Relaxed structures from a DFT study of interstitial Fe in Bi2Te3 (R-3m)

They can include metastable forms and reference structures, such as a clean host or a free molecule. Learned potentials proposed many of the starting structures, and made any amorphous part.

A periodic cell (Bi38FeTe57, charge +2, atomic moments summing to 3.7 μB), relaxed in r2SCAN+rVV10:
96
Lattice="-4.3949 10.1496 -10.4599 -15.3822 3.8061 0 -4.3949 12.687 10.4599" pbc="T T T"
Bi -17.6 12.68 -8.43
Bi -13.199 12.654 -8.424
Bi -8.799 12.706 -8.373
Te -4.377 7.591 -6.709
Te -15.391 11.408 -6.731
Te -10.99 11.419 -6.703
Te -6.572 11.428 -6.713
Te -17.567 15.227 -6.747
Te -13.188 15.198 -6.734
Te -8.806 15.256 -6.731
Te -6.59 6.345 -3.757
Te -13.207 10.17 -3.752
Te -8.797 10.159 -3.759
Te -4.386 10.161 -3.756
Te -6.59 13.99 -3.753
Te -17.58 17.778 -3.757
Te -11.011 6.331 -3.748
Te -17.574 10.156 -3.731
Te -15.408 14.005 -3.731
Te -10.993 14.002 -3.738
Te -8.765 17.764 -3.726
Te -13.171 17.891 -3.673
Bi -8.784 5.056 -2.088
Bi -11 8.881 -2.081
Bi -6.585 8.881 -2.08
Bi -13.201 12.724 -2.081
Bi -8.785 12.705 -2.076
Bi -19.771 16.512 -2.082
Bi -13.185 5.083 -2.011
Bi -4.383 5.108 -2.034
Bi -15.364 8.888 -2.029
Bi -17.593 12.691 -2.043
Bi -15.422 16.53 -2.02
Bi -10.906 16.507 -1.996
Bi -6.573 16.494 -2.02
Bi -17.57 20.282 -2.017
Bi -8.75 20.27 -2.002
Bi -13.159 20.31 -1.738
Te -8.793 7.57 -0.068
Te -11.023 11.437 -0.063
Te -6.571 11.436 -0.054
Te -10.98 3.825 0.02
Te -6.594 3.807 0.001
Te -2.208 3.786 -0.018
Te -13.173 7.622 0.001
Te -4.408 7.628 -0.005
Te -15.369 11.415 0.001
Te -17.593 15.238 -0.008
Te -13.185 15.233 0.003
Te -8.794 15.216 -0.003
Te -19.767 19.017 0.008
Te -21.988 22.841 -0.003
Te -17.565 22.819 0.005
Te -8.805 22.828 0.001
Te -15.408 19.014 0.057
Te -10.951 19.008 0.063
Te -13.182 22.877 0.067
Bi -8.818 10.138 1.74
Bi -15.384 6.337 2.013
Bi -10.979 6.293 2.001
Bi -6.648 6.305 2.008
Bi -17.606 10.158 2.012
Bi -13.227 10.181 2.002
Bi -4.407 10.167 2.015
Bi -11.07 13.944 1.996
Bi -6.557 13.92 2.021
Bi -15.404 13.958 2.022
Bi -19.766 21.562 2.042
Bi -17.59 17.743 2.083
Bi -13.192 17.743 2.077
Bi -8.772 17.723 2.082
Bi -15.391 21.568 2.082
Bi -10.979 21.565 2.081
Te -15.385 8.886 3.699
Te -10.888 8.939 3.697
Te -6.7 8.919 3.677
Te -8.81 12.556 3.674
Te -17.599 12.68 3.71
Te -13.21 12.686 3.724
Te -10.98 16.448 3.74
Te -6.566 16.444 3.733
Te -19.782 16.475 3.756
Te -15.389 16.462 3.758
Te -17.591 20.288 3.757
Te -13.181 20.286 3.76
Fe -8.793 10.145 5.232
Te -15.367 11.425 6.747
Te -13.169 15.192 6.73
Te -8.79 15.254 6.735
Te -19.791 19.029 6.748
Te -10.88 11.381 6.782
Te -6.696 11.361 6.763
Te -17.578 15.221 6.761
Bi -15.356 13.947 8.447
Bi -10.932 13.996 8.454
Bi -6.602 14.006 8.459

A periodic cell (Bi38FeTe57, atomic moments summing to 2.1 μB), relaxed in r2SCAN+rVV10:
96
Lattice="-4.3949 10.1496 -10.4599 -15.3822 3.8061 0 -4.3949 12.687 10.4599" pbc="T T T"
Te -4.401 10.14 -10.443
Bi -8.8 12.644 -8.424
Bi -17.612 12.684 -8.426
Bi -13.219 12.661 -8.411
Te -4.411 7.611 -6.718
Te -15.394 11.409 -6.712
Te -10.991 11.406 -6.713
Te -6.6 11.393 -6.72
Te -17.585 15.207 -6.712
Te -13.184 15.181 -6.734
Te -8.812 15.174 -6.725
Te -10.987 6.366 -3.687
Te -6.592 6.377 -3.684
Te -17.575 10.163 -3.676
Te -13.173 10.159 -3.672
Te -8.79 10.172 -3.679
Te -4.391 10.154 -3.688
Te -15.362 13.94 -3.653
Te -11.008 13.957 -3.682
Te -6.6 13.955 -3.698
Te -13.241 17.713 -3.671
Te -8.786 17.744 -3.697
Te -17.562 17.75 -3.688
Bi -13.162 20.274 -2.063
Bi -13.166 5.096 -1.98
Bi -8.77 5.114 -1.99
Bi -15.352 8.917 -1.955
Bi -10.962 8.895 -1.985
Bi -6.573 8.915 -1.969
Bi -17.552 12.687 -1.997
Bi -8.779 12.703 -1.977
Bi -19.772 16.491 -1.993
Bi -11.003 16.503 -2.008
Bi -6.573 16.491 -2.019
Bi -17.577 20.301 -2.028
Bi -8.714 20.275 -1.978
Bi -4.391 5.162 -1.945
Bi -13.136 12.667 -1.938
Bi -15.443 16.436 -1.905
Te -10.99 3.805 0.027
Te -6.597 3.788 0.019
Te -2.2 3.801 0.015
Te -13.184 7.614 0.036
Te -8.781 7.616 0.041
Te -6.594 11.446 0.019
Te -8.796 15.232 0.043
Te -19.779 19.034 0.021
Te -15.39 19.012 0.043
Te -11.008 19.03 0.012
Te -21.966 22.831 0.01
Te -17.564 22.825 0.009
Te -13.184 22.818 -0.007
Te -4.414 7.635 0.058
Te -15.399 11.424 0.063
Te -10.938 11.39 0.073
Te -17.613 15.209 0.05
Te -13.186 15.201 0.076
Bi -17.524 17.782 1.928
Bi -6.595 6.259 1.956
Bi -11.035 13.934 2.009
Bi -6.602 14.03 2.022
Bi -8.824 17.769 2.041
Bi -11.015 21.55 2.038
Bi -19.766 21.576 2.044
Bi -15.391 21.577 2.049
Bi -15.395 6.334 2.054
Bi -10.992 6.338 2.071
Bi -13.198 10.144 2.072
Bi -17.626 10.193 2.112
Bi -15.467 13.934 2.101
Bi -13.183 17.741 2.082
Bi -8.688 10.112 2.218
Bi -4.617 10.281 2.276
Te -13.193 12.684 3.749
Te -15.405 16.501 3.744
Te -10.972 16.466 3.749
Te -6.6 16.532 3.734
Te -17.572 20.284 3.718
Te -15.392 8.861 3.753
Te -11.002 8.868 3.781
Te -17.635 12.675 3.817
Te -13.19 20.294 3.754
Te -8.719 12.721 3.866
Te -19.825 16.645 3.866
Fe -6.544 11.145 4.041
Te -6.716 8.56 4.077
Te -10.994 11.404 6.727
Te -6.557 11.39 6.744
Te -13.178 15.246 6.75
Te -15.385 11.424 6.752
Te -17.569 15.237 6.771
Te -8.778 15.273 6.766
Te -19.765 19.084 6.788
Bi -10.947 13.948 8.401
Bi -15.336 13.971 8.459
Bi -6.582 14.049 8.474

A periodic cell (Bi38FeTe57, charge +3, atomic moments summing to 4.3 μB), relaxed in r2SCAN+rVV10:
96
Lattice="-4.3949 10.1496 -10.4599 -15.3822 3.8061 0 -4.3949 12.687 10.4599" pbc="T T T"
Bi -17.686 12.621 -8.595
Bi -13.163 12.645 -8.612
Bi -8.827 12.675 -8.432
Te -4.405 7.594 -6.795
Te -6.597 11.422 -6.776
Te -15.391 11.473 -6.781
Te -17.527 15.177 -6.779
Te -13.259 15.18 -6.769
Te -11.022 11.433 -6.746
Te -8.782 15.228 -6.749
Fe -15.4 13.937 -6.032
Te -10.986 6.34 -3.777
Te -6.609 6.369 -3.78
Te -4.394 10.139 -3.769
Te -17.59 10.157 -3.759
Te -8.786 10.165 -3.774
Te -6.57 13.958 -3.777
Te -8.796 17.763 -3.77
Te -13.163 10.159 -3.744
Te -10.975 13.96 -3.734
Te -17.559 17.773 -3.744
Te -13.185 17.789 -3.736
Te -15.358 13.98 -3.49
Bi -13.187 5.083 -2.085
Bi -8.814 5.062 -2.071
Bi -4.45 5.088 -2.148
Bi -15.364 8.907 -2.081
Bi -10.962 8.865 -2.083
Bi -6.619 8.92 -2.084
Bi -8.735 12.713 -2.056
Bi -19.745 16.438 -2.098
Bi -6.589 16.485 -2.102
Bi -17.572 20.329 -2.121
Bi -13.14 20.344 -2.051
Bi -8.781 20.298 -2.085
Bi -17.622 12.636 -1.992
Bi -10.966 16.509 -2.042
Bi -12.992 12.619 -1.928
Bi -15.335 16.702 -1.923
Te -10.99 3.811 -0.057
Te -6.586 3.809 -0.024
Te -2.197 3.815 0.008
Te -13.191 7.627 -0.041
Te -8.779 7.611 -0.023
Te -4.418 7.593 0.01
Te -15.395 11.416 -0.028
Te -10.935 11.388 -0.013
Te -6.58 11.416 -0.032
Te -17.582 15.215 -0.027
Te -13.176 15.223 -0.019
Te -8.778 15.215 -0.036
Te -19.77 19.035 -0.01
Te -10.984 19.036 -0.03
Te -15.382 19.09 -0.014
Te -21.982 22.829 -0.044
Te -17.572 22.832 -0.037
Te -13.188 22.849 -0.024
Bi -15.554 6.409 1.865
Bi -11.009 6.422 1.861
Bi -6.453 6.407 1.931
Bi -19.8 21.369 1.866
Bi -13.193 10.157 2.012
Bi -4.364 10.207 2.026
Bi -15.369 13.949 2.002
Bi -6.634 13.917 2.012
Bi -10.994 13.951 2.008
Bi -17.555 17.721 2.028
Bi -8.818 17.731 1.993
Bi -13.182 17.754 2.003
Bi -11.037 21.556 1.998
Bi -8.742 10.12 2.051
Bi -17.542 10.186 2.06
Bi -15.393 21.602 2.059
Te -15.373 8.865 3.697
Te -10.986 8.873 3.678
Te -6.55 8.867 3.719
Te -17.565 12.714 3.726
Te -13.175 12.683 3.704
Te -8.793 12.667 3.719
Te -19.769 16.504 3.72
Te -15.354 16.472 3.709
Te -10.986 16.479 3.704
Te -6.583 16.465 3.673
Te -17.592 20.272 3.681
Te -13.187 20.285 3.715
Te -15.395 11.437 6.676
Te -10.972 11.437 6.689
Te -6.586 11.443 6.687
Te -17.583 15.236 6.69
Te -13.183 15.232 6.693
Te -8.796 15.233 6.68
Te -19.787 19.051 6.696
Bi -15.378 13.97 8.379
Bi -10.98 13.952 8.393
Bi -6.598 13.969 8.372
Te -4.408 12.688 10.42

A periodic cell (Bi38FeTe57, charge +2, atomic moments summing to 3.7 μB), relaxed in r2SCAN+rVV10:
96
Lattice="-4.3949 10.1496 -10.4599 -15.3822 3.8061 0 -4.3949 12.687 10.4599" pbc="T T T"
Bi -6.579 8.885 -8.364
Bi -17.593 12.685 -8.416
Bi -13.192 12.662 -8.408
Bi -8.792 12.708 -8.362
Te -4.382 7.6 -6.676
Te -15.394 11.418 -6.694
Te -10.994 11.431 -6.666
Te -6.576 11.438 -6.677
Te -17.568 15.237 -6.714
Te -13.193 15.21 -6.697
Te -8.81 15.259 -6.697
Te -11.006 6.323 -3.779
Te -6.588 6.331 -3.791
Te -17.57 10.15 -3.762
Te -4.385 10.147 -3.793
Te -13.2 10.16 -3.782
Te -8.792 10.151 -3.796
Te -15.401 13.99 -3.767
Te -10.99 13.989 -3.778
Te -6.585 13.972 -3.794
Te -17.57 17.78 -3.788
Te -8.766 17.757 -3.76
Te -13.176 17.86 -3.718
Bi -8.791 5.053 -2.097
Bi -11.003 8.877 -2.094
Bi -6.595 8.872 -2.094
Bi -17.603 12.691 -2.058
Bi -13.205 12.721 -2.092
Bi -8.793 12.698 -2.092
Bi -19.774 16.504 -2.101
Bi -13.197 5.071 -2.027
Bi -4.389 5.098 -2.049
Bi -15.371 8.882 -2.041
Bi -15.425 16.527 -2.04
Bi -10.917 16.499 -2.014
Bi -6.579 16.482 -2.039
Bi -17.576 20.274 -2.017
Bi -8.75 20.256 -2.006
Bi -13.179 20.292 -1.768
Te -8.789 7.583 -0.055
Te -11.009 11.434 -0.053
Te -6.568 11.439 -0.061
Te -10.983 3.817 0.018
Te -6.594 3.806 0.002
Te -2.206 3.793 -0.015
Te -13.172 7.62 -0.002
Te -4.403 7.624 -0.008
Te -15.37 11.416 0.007
Te -17.586 15.238 -0.006
Te -13.186 15.23 0.01
Te -8.794 15.219 -0.012
Te -19.773 19.018 0.007
Te -21.986 22.838 -0.008
Te -17.572 22.825 0.008
Te -8.806 22.83 0.003
Te -15.41 19.011 0.063
Te -10.965 19.012 0.052
Te -13.187 22.865 0.054
Bi -8.797 10.155 1.769
Bi -15.375 6.348 2.03
Bi -10.968 6.288 2.006
Bi -6.639 6.309 2.024
Bi -17.6 10.176 2.038
Bi -13.227 10.193 2.008
Bi -4.4 10.177 2.017
Bi -11.06 13.95 2.01
Bi -6.554 13.923 2.041
Bi -15.398 13.967 2.039
Bi -8.77 17.727 2.093
Bi -17.586 17.752 2.102
Bi -13.184 17.752 2.091
Bi -19.755 21.565 2.059
Bi -15.383 21.577 2.095
Te -15.383 8.9 3.741
Te -10.887 8.944 3.722
Te -6.673 8.92 3.715
Te -8.803 12.588 3.717
Te -17.607 12.699 3.75
Te -13.21 12.693 3.76
Te -19.791 16.477 3.79
Te -15.39 16.478 3.793
Te -10.985 16.457 3.775
Te -6.575 16.459 3.768
Te -17.592 20.303 3.794
Te -13.187 20.298 3.796
Fe -8.792 10.146 5.231
Te -15.357 11.408 6.71
Te -10.906 11.379 6.746
Te -6.694 11.355 6.737
Te -17.583 15.207 6.722
Te -13.165 15.189 6.696
Te -8.786 15.238 6.695
Te -19.791 19.019 6.713
Bi -15.363 13.93 8.421
Bi -10.943 13.991 8.438
Bi -6.614 14.011 8.451

A periodic cell (Bi38FeTe57, atomic moments summing to 2.1 μB), relaxed in r2SCAN+rVV10:
96
Lattice="-4.3949 10.1496 -10.4599 -15.3822 3.8061 0 -4.3949 12.687 10.4599" pbc="T T T"
Te -4.397 10.142 -10.442
Bi -17.597 12.695 -8.4
Bi -13.207 12.667 -8.392
Bi -8.786 12.656 -8.397
Te -4.409 7.62 -6.676
Te -15.395 11.42 -6.669
Te -10.991 11.419 -6.671
Te -6.595 11.407 -6.674
Te -17.58 15.221 -6.67
Te -13.184 15.196 -6.695
Te -8.817 15.193 -6.689
Te -10.985 6.353 -3.729
Te -6.589 6.362 -3.722
Te -4.388 10.144 -3.728
Te -17.575 10.156 -3.714
Te -13.172 10.151 -3.715
Te -8.788 10.153 -3.727
Te -15.371 13.934 -3.7
Te -11.005 13.945 -3.721
Te -6.598 13.946 -3.74
Te -17.576 17.74 -3.729
Te -13.238 17.692 -3.691
Te -8.78 17.731 -3.721
Bi -13.183 20.266 -2.063
Bi -13.178 5.088 -2.002
Bi -8.784 5.105 -2.007
Bi -4.4 5.146 -1.969
Bi -15.363 8.91 -1.98
Bi -10.974 8.886 -2.008
Bi -6.585 8.904 -1.996
Bi -17.563 12.683 -2.012
Bi -13.154 12.663 -1.96
Bi -8.785 12.686 -2.004
Bi -19.788 16.481 -2.013
Bi -11.007 16.482 -2.012
Bi -6.58 16.481 -2.031
Bi -17.586 20.295 -2.047
Bi -8.721 20.266 -1.986
Bi -15.454 16.43 -1.938
Te -10.991 3.805 0.026
Te -6.597 3.786 0.021
Te -2.2 3.803 0.02
Te -13.183 7.614 0.035
Te -8.783 7.613 0.032
Te -4.408 7.626 0.048
Te -6.598 11.442 0.015
Te -8.787 15.224 0.043
Te -19.771 19.036 0.024
Te -15.399 19.017 0.048
Te -11.006 19.029 0.017
Te -21.967 22.835 0.014
Te -17.569 22.827 0.012
Te -13.187 22.823 0
Te -15.395 11.423 0.063
Te -10.957 11.4 0.055
Te -17.623 15.205 0.053
Te -13.195 15.203 0.073
Bi -6.587 6.266 1.965
Bi -11.02 13.945 2.023
Bi -6.583 14.036 2.04
Bi -17.525 17.785 1.962
Bi -15.379 6.344 2.078
Bi -10.977 6.351 2.087
Bi -17.611 10.2 2.127
Bi -13.178 10.151 2.093
Bi -15.453 13.944 2.115
Bi -13.176 17.754 2.095
Bi -8.81 17.776 2.061
Bi -19.758 21.582 2.067
Bi -15.378 21.586 2.07
Bi -10.999 21.561 2.057
Bi -8.683 10.139 2.21
Bi -4.604 10.256 2.271
Te -15.39 8.876 3.794
Te -10.99 8.878 3.821
Te -13.191 12.697 3.787
Te -15.404 16.511 3.785
Te -10.983 16.481 3.782
Te -6.602 16.539 3.778
Te -17.573 20.298 3.761
Te -13.188 20.307 3.793
Te -17.63 12.687 3.859
Te -8.728 12.728 3.894
Te -19.823 16.646 3.889
Fe -6.542 11.135 4.04
Te -6.716 8.568 4.077
Te -15.383 11.412 6.713
Te -10.987 11.4 6.695
Te -6.562 11.389 6.739
Te -17.571 15.228 6.73
Te -13.176 15.235 6.715
Te -8.778 15.258 6.731
Te -19.769 19.074 6.749
Bi -10.965 13.948 8.395
Bi -15.35 13.964 8.439
Bi -6.594 14.049 8.47

A periodic cell (Bi38FeTe57, charge +1, atomic moments summing to 2.9 μB), relaxed in r2SCAN+rVV10:
96
Lattice="-4.3949 10.1496 -10.4599 -15.3822 3.8061 0 -4.3949 12.687 10.4599" pbc="T T T"
Bi -17.592 12.684 -8.419
Bi -13.195 12.665 -8.418
Bi -8.793 12.692 -8.39
Te -4.392 7.602 -6.69
Te -15.392 11.416 -6.698
Te -10.992 11.421 -6.687
Te -6.586 11.424 -6.69
Te -17.578 15.228 -6.708
Te -13.195 15.212 -6.7
Te -8.808 15.239 -6.702
Te -10.993 6.337 -3.771
Te -6.589 6.338 -3.774
Te -8.792 10.149 -3.778
Te -4.391 10.143 -3.773
Te -17.572 10.152 -3.762
Te -13.191 10.157 -3.771
Te -15.388 13.971 -3.761
Te -10.987 13.976 -3.769
Te -6.592 13.961 -3.775
Te -17.587 17.76 -3.772
Te -13.182 17.818 -3.796
Te -8.766 17.758 -3.763
Bi -8.788 5.069 -2.069
Bi -10.995 8.882 -2.071
Bi -6.595 8.877 -2.066
Bi -13.187 12.708 -2.065
Bi -8.792 12.694 -2.066
Bi -19.787 16.492 -2.064
Bi -15.405 16.519 -2.05
Bi -13.187 5.073 -2.036
Bi -4.386 5.096 -2.042
Bi -15.372 8.883 -2.041
Bi -17.588 12.688 -2.046
Bi -10.938 16.51 -2.034
Bi -6.581 16.487 -2.035
Bi -17.573 20.277 -2.026
Bi -13.16 20.317 -1.957
Bi -8.759 20.276 -2.02
Te -10.986 3.814 0.013
Te -6.594 3.807 0.002
Te -2.202 3.796 -0.012
Te -13.182 7.615 0
Te -8.794 7.6 -0.021
Te -4.405 7.621 -0.005
Te -15.378 11.418 0.004
Te -10.99 11.419 -0.012
Te -6.606 11.42 -0.016
Te -17.581 15.237 -0.009
Te -13.176 15.225 0.008
Te -8.801 15.224 -0.013
Te -19.777 19.018 0.006
Te -15.37 19.029 0.012
Te -10.983 19.029 0.011
Te -21.978 22.834 -0.006
Te -17.57 22.826 0.004
Te -13.183 22.849 0.019
Te -8.797 22.833 -0.001
Bi -15.381 6.345 2.035
Bi -10.982 6.311 2.019
Bi -6.633 6.323 2.034
Bi -8.815 10.132 1.955
Bi -17.6 10.164 2.038
Bi -13.215 10.172 2.018
Bi -4.402 10.173 2.022
Bi -11.037 13.938 2.03
Bi -6.572 13.93 2.045
Bi -15.395 13.962 2.032
Bi -19.768 21.566 2.047
Bi -8.787 17.739 2.063
Bi -17.571 17.764 2.06
Bi -13.182 17.753 2.063
Bi -15.382 21.569 2.064
Bi -10.983 21.565 2.07
Te -15.392 8.891 3.746
Te -17.599 12.696 3.748
Te -10.982 8.898 3.775
Te -6.615 8.901 3.784
Te -8.794 12.631 3.793
Te -13.209 12.691 3.76
Te -19.771 16.497 3.767
Te -15.384 16.487 3.771
Te -10.987 16.471 3.766
Te -6.588 16.475 3.761
Te -17.585 20.302 3.773
Te -13.186 20.296 3.777
Fe -8.79 10.149 5.23
Te -15.365 11.41 6.708
Te -10.965 11.401 6.672
Te -6.598 11.4 6.681
Te -17.571 15.215 6.712
Te -13.167 15.207 6.704
Te -8.782 15.237 6.697
Te -19.781 19.026 6.708
Bi -15.363 13.94 8.42
Bi -10.947 13.977 8.428
Bi -6.6 13.987 8.438

A periodic cell (Bi38FeTe57, charge +3, atomic moments summing to 4.3 μB), relaxed in r2SCAN+rVV10:
96
Lattice="-4.3949 10.1496 -10.4599 -15.3822 3.8061 0 -4.3949 12.687 10.4599" pbc="T T T"
Bi -17.673 12.632 -8.583
Bi -13.154 12.655 -8.595
Bi -8.818 12.687 -8.42
Te -4.402 7.608 -6.757
Te -11.023 11.447 -6.715
Te -6.596 11.433 -6.745
Te -15.393 11.465 -6.741
Te -17.544 15.194 -6.739
Te -13.252 15.194 -6.717
Te -8.792 15.241 -6.719
Fe -15.406 13.943 -6.038
Te -10.985 6.33 -3.815
Te -6.606 6.356 -3.828
Te -4.38 10.125 -3.802
Te -17.581 10.16 -3.797
Te -13.168 10.154 -3.781
Te -8.781 10.156 -3.813
Te -10.975 13.95 -3.767
Te -6.571 13.947 -3.812
Te -17.557 17.759 -3.783
Te -13.181 17.779 -3.769
Te -8.794 17.752 -3.803
Te -15.354 13.973 -3.504
Bi -4.453 5.087 -2.173
Bi -8.818 5.057 -2.091
Bi -15.373 8.899 -2.098
Bi -10.968 8.859 -2.102
Bi -6.622 8.909 -2.102
Bi -8.744 12.7 -2.069
Bi -19.756 16.432 -2.114
Bi -10.977 16.501 -2.055
Bi -6.598 16.475 -2.118
Bi -17.581 20.316 -2.137
Bi -13.154 20.339 -2.066
Bi -8.793 20.291 -2.101
Bi -17.624 12.636 -1.998
Bi -13.001 12.609 -1.938
Bi -15.346 16.692 -1.938
Te -10.987 3.81 -0.061
Te -6.58 3.808 -0.034
Te -2.201 3.815 0.006
Te -13.183 7.624 -0.042
Te -8.779 7.615 -0.03
Te -4.426 7.587 0.017
Te -15.395 11.412 -0.02
Te -10.935 11.389 -0.013
Te -6.579 11.413 -0.033
Te -17.589 15.223 -0.018
Te -13.176 15.226 -0.014
Te -8.779 15.214 -0.035
Te -19.774 19.034 -0.009
Te -10.986 19.037 -0.031
Te -15.38 19.088 -0.012
Te -21.98 22.829 -0.046
Te -17.568 22.835 -0.039
Te -13.189 22.852 -0.025
Bi -15.543 6.418 1.871
Bi -11.001 6.419 1.882
Bi -6.463 6.401 1.939
Bi -19.79 21.383 1.88
Bi -13.179 10.16 2.034
Bi -4.359 10.202 2.046
Bi -6.622 13.926 2.028
Bi -15.361 13.959 2.026
Bi -10.983 13.957 2.028
Bi -8.806 17.741 2.006
Bi -13.173 17.765 2.024
Bi -11.024 21.563 2.009
Bi -8.732 10.127 2.068
Bi -17.541 10.19 2.074
Bi -17.549 17.741 2.052
Bi -15.383 21.612 2.072
Te -15.373 8.868 3.731
Te -10.982 8.875 3.718
Te -13.178 12.694 3.744
Te -15.362 16.489 3.749
Te -10.985 16.491 3.739
Te -6.587 16.481 3.709
Te -17.597 20.299 3.726
Te -6.558 8.865 3.752
Te -17.566 12.719 3.763
Te -8.792 12.678 3.755
Te -19.771 16.513 3.756
Te -13.189 20.303 3.75
Te -15.388 11.419 6.639
Te -8.792 15.226 6.641
Te -10.975 11.422 6.652
Te -6.587 11.432 6.652
Te -17.582 15.222 6.652
Te -13.182 15.22 6.655
Te -19.783 19.041 6.656
Bi -10.989 13.945 8.37
Bi -15.387 13.958 8.356
Bi -6.608 13.964 8.355
Bi -17.594 17.762 8.353
Te -4.408 12.686 10.417

A periodic cell (Bi38FeTe57, charge +2, atomic moments summing to 3.6 μB), relaxed in r2SCAN+rVV10:
96
Lattice="-4.3949 10.1496 -10.4599 -15.3822 3.8061 0 -4.3949 12.687 10.4599" pbc="T T T"
Bi -17.657 12.675 -8.534
Bi -13.16 12.685 -8.532
Bi -8.818 12.702 -8.42
Te -4.406 7.622 -6.738
Te -15.395 11.427 -6.731
Te -11.014 11.449 -6.707
Te -6.599 11.449 -6.737
Te -17.585 15.242 -6.738
Te -13.211 15.235 -6.718
Te -8.794 15.25 -6.718
Fe -15.397 13.94 -6.083
Te -10.989 6.35 -3.797
Te -6.606 6.362 -3.807
Te -4.383 10.135 -3.794
Te -17.585 10.168 -3.782
Te -13.177 10.168 -3.771
Te -8.784 10.168 -3.794
Te -10.972 13.962 -3.76
Te -6.575 13.958 -3.793
Te -17.559 17.768 -3.772
Te -13.176 17.785 -3.76
Te -8.791 17.763 -3.784
Te -15.356 13.963 -3.526
Bi -13.193 5.088 -2.081
Bi -8.813 5.076 -2.076
Bi -4.439 5.097 -2.133
Bi -15.376 8.907 -2.077
Bi -10.977 8.883 -2.081
Bi -6.618 8.908 -2.08
Bi -8.754 12.707 -2.054
Bi -19.762 16.443 -2.105
Bi -6.598 16.493 -2.089
Bi -17.576 20.323 -2.101
Bi -13.159 20.339 -2.054
Bi -8.792 20.304 -2.082
Bi -13.044 12.642 -1.955
Bi -17.613 12.663 -2.003
Bi -10.978 16.508 -2.043
Bi -15.353 16.656 -1.951
Te -10.99 3.814 -0.038
Te -6.591 3.819 -0.026
Te -2.212 3.828 0.001
Te -13.189 7.635 -0.033
Te -8.782 7.627 -0.028
Te -4.425 7.603 0.021
Te -15.385 11.423 -0.01
Te -10.937 11.403 0.006
Te -6.573 11.418 -0.02
Te -17.581 15.235 -0.01
Te -13.173 15.237 0
Te -8.779 15.227 -0.017
Te -19.773 19.03 -0.003
Te -10.983 19.046 -0.014
Te -15.377 19.081 -0.004
Te -21.981 22.84 -0.032
Te -17.571 22.847 -0.026
Te -13.191 22.858 -0.015
Bi -15.518 6.427 1.893
Bi -10.998 6.396 1.929
Bi -6.487 6.412 1.938
Bi -19.788 21.402 1.881
Bi -13.177 10.165 2.037
Bi -6.62 13.929 2.038
Bi -15.366 13.963 2.032
Bi -10.984 13.963 2.038
Bi -13.172 17.774 2.037
Bi -8.8 17.757 2.02
Bi -11.019 21.578 2.024
Bi -8.752 10.138 2.058
Bi -17.553 10.193 2.068
Bi -4.369 10.197 2.05
Bi -17.551 17.745 2.054
Bi -15.387 21.61 2.065
Te -15.38 8.883 3.737
Te -10.982 8.881 3.733
Te -6.583 16.487 3.717
Te -17.599 20.304 3.728
Te -6.561 8.878 3.753
Te -17.567 12.72 3.768
Te -13.179 12.699 3.754
Te -8.792 12.682 3.764
Te -19.77 16.515 3.762
Te -15.364 16.496 3.758
Te -10.983 16.501 3.752
Te -13.193 20.315 3.759
Te -15.383 11.426 6.663
Te -10.975 11.428 6.67
Te -6.587 11.438 6.667
Te -17.581 15.234 6.671
Te -13.183 15.23 6.67
Te -8.792 15.237 6.66
Te -19.781 19.049 6.674
Bi -15.386 13.967 8.379
Bi -10.989 13.959 8.386
Bi -6.606 13.973 8.375
Te -4.408 12.699 10.434

A periodic cell (Bi38FeTe57, charge +2, atomic moments summing to 3.6 μB), relaxed in r2SCAN+rVV10 with forces of up to 0.15 eV/Å left:
96
Lattice="-4.3949 10.1496 -10.4599 -15.3822 3.8061 0 -4.3949 12.687 10.4599" pbc="T T T"
Bi -13.058 12.753 -8.553
Bi -17.602 12.736 -8.547
Bi -8.759 12.71 -8.421
Te -4.399 7.606 -6.786
Te -10.977 11.427 -6.76
Te -6.582 11.404 -6.766
Te -17.57 15.215 -6.771
Te -13.137 15.208 -6.754
Te -15.401 11.427 -6.736
Te -8.768 15.236 -6.739
Fe -17.563 10.12 -6.114
Te -6.583 6.331 -3.779
Te -10.982 6.357 -3.776
Te -8.771 10.152 -3.769
Te -10.985 13.956 -3.764
Te -6.599 13.976 -3.763
Te -17.572 17.779 -3.763
Te -13.18 17.781 -3.767
Te -8.793 17.776 -3.758
Te -13.165 10.154 -3.741
Te -4.375 10.176 -3.749
Te -15.371 13.986 -3.743
Te -17.519 10.162 -3.533
Bi -13.159 5.069 -2.073
Bi -8.805 5.1 -2.085
Bi -6.562 8.836 -2.105
Bi -10.942 8.894 -2.056
Bi -8.785 12.688 -2.081
Bi -19.765 16.525 -2.091
Bi -15.348 16.531 -2.051
Bi -10.98 16.492 -2.076
Bi -6.592 16.509 -2.063
Bi -17.579 20.301 -2.062
Bi -13.19 20.309 -2.078
Bi -8.786 20.305 -2.065
Bi -4.409 5.05 -2.024
Bi -15.234 8.821 -1.971
Bi -13.162 12.699 -2.044
Bi -17.538 12.847 -1.963
Te -10.971 3.812 -0.03
Te -6.604 3.799 -0.01
Te -2.195 3.801 -0.029
Te -13.126 7.581 -0.002
Te -8.766 7.604 -0.033
Te -4.386 7.604 -0.033
Te -15.367 11.416 -0.019
Te -10.975 11.409 -0.028
Te -6.582 11.404 -0.019
Te -13.182 15.228 -0.028
Te -8.797 15.214 -0.04
Te -17.577 15.266 -0.013
Te -19.776 19.04 -0.017
Te -15.389 19.041 -0.021
Te -11 19.029 -0.033
Te -21.975 22.837 -0.031
Te -17.586 22.837 -0.02
Te -13.195 22.849 -0.014
Bi -6.615 13.773 1.868
Bi -8.873 17.738 1.916
Bi -19.768 21.531 1.937
Bi -11.12 21.624 1.891
Bi -15.379 6.346 2.009
Bi -10.954 6.32 2.03
Bi -6.562 6.379 2.02
Bi -17.566 10.136 2.001
Bi -13.186 10.138 2.008
Bi -8.821 10.106 2.014
Bi -4.368 10.109 2.021
Bi -15.377 13.944 2.004
Bi -11.009 13.932 1.997
Bi -13.222 17.75 2.003
Bi -17.588 17.776 2.044
Bi -15.409 21.563 2.02
Te -15.369 8.872 3.704
Te -10.983 8.858 3.718
Te -6.576 8.878 3.716
Te -17.554 12.665 3.707
Te -13.183 12.67 3.703
Te -8.783 12.655 3.675
Te -19.79 16.463 3.683
Te -15.382 16.48 3.714
Te -10.996 16.48 3.683
Te -6.609 16.478 3.706
Te -17.592 20.299 3.718
Te -13.188 20.302 3.687
Te -15.386 11.428 6.705
Te -10.995 11.427 6.691
Te -6.596 11.425 6.703
Te -17.587 15.224 6.695
Te -13.203 15.237 6.687
Te -8.796 15.227 6.706
Te -19.761 19.031 6.708
Bi -11.024 13.963 8.35
Bi -15.399 13.955 8.399
Bi -6.576 13.97 8.387
Te -19.775 16.502 10.427
